formula	space group	case	method	remark	result	measured
Ir2Ti3Ta3	R32, rhombohedral	-	PBEsol	-	electronic density of states near the Fermi level (within about 0.2 eV) 0.702 states/eV per atom	-
Nb2V2O7	C2/m, monoclinic	on the lattice of V2Ti2O7	HSE06	-	net spin moment 0.4 μB per atom	-
CuRu4Mo	I422, tetragonal	on the lattice of MoCo4Cu	r2SCAN	-	electronic density of states near the Fermi level (within about 0.2 eV) 0.938 states/eV per atom	-
AgRb2F5	P4/mmm, tetragonal	-1% uniaxial strain along [100]	LDA	-	atomic volume 17 Å³/atom	-
Mg2SiS4	P-3m1, trigonal	-2% uniaxial strain along [11-20]	PBEsol	-	atomic volume 20 Å³/atom	-
PdLaAs	P-6m2, hexagonal	-	PBEsol	without LO-TO splitting	ω_max(Γ) 216 cm-1	-
Mg3Cd2S3Se2	Imm2, orthorhombic	+1.6% biaxial strain in the (010) plane	optB88-vdW	-	directional harmonic mean hole mass ⟨1/mh*⟩⁻¹ 0.495 m_e	-
Mg2PN3	Cmc21, orthorhombic	+2.4% uniaxial strain along [010]	RS-DDH	-	calculated band gap Eg 5.6 eV	unstrained Mg2PN3 (Cmc21): band gap = 5.0 eV (powder, diffuse reflectance)
C12H14N4O6Hg	P-1	on the lattice of C12H14N4O6Zn	HSE06+D3(BJ)	-	me* 1.65 m_e	-
Sn2FeBa3O9	P-3m1, trigonal	at 5 GPa	MS1	-	net spin moment 0.3 μB per atom	-
Mn4Pd8MgInBi2	C2/m	-	PBEsol	-	a-axis length 15.14 Å; b-axis length 4.476 Å; lattice parameter c 7.787 Å; calculated density 10.40 g cm⁻³; mean nearest-neighbour distance 2.679 Å; lattice angle β of the conventional cell 99.65 °	-
In3AuZr2	R-3m, rhombohedral	-	vdW-DF-cx	-	electronic density of states near the Fermi level (within about 0.2 eV) 0.615 states/eV per atom	-
Sr2SiS4	P21/m	-	WC	-	me* 0.89 m_e	-
InHg2AuS4	Pmn21, orthorhombic	-	r2SCAN	-	atomic volume 25 Å³/atom	-
germanium	C2/m, monoclinic	-	r2SCAN	-	calculated density 5.069 g cm⁻³; mean nearest-neighbour distance 2.440 Å; a-axis length 14.43 Å; b-axis length 4.022 Å; lattice parameter c 6.607 Å; lattice angle β of the conventional cell 96.81 °	Ge (phase not stated): density = 5.33 g/cm³ (77 K)
Rh4CoEuP2	Immm, orthorhombic	-	PBEsol	-	E_f -0.8 eV atom⁻¹	-